| Crystal | Symmetry | System | Functional | Result | experimental value |
|---|---|---|---|---|---|
| As4Ga2In5Sb3 | R3m, No. 160 | - | r2SCAN+SOC | calculated electronic band gap 0.00 eV | - |
| rhombohedral KNbO3 | R3m | -2% biaxial strain in the (0001) plane | SevenNet-0+D3(BJ) (machine-learned potential) | V/N 13.0 Å^3/atom | unstrained KNbO3 (P4mm): volume = 12.98 Å³/atom (diffraction) |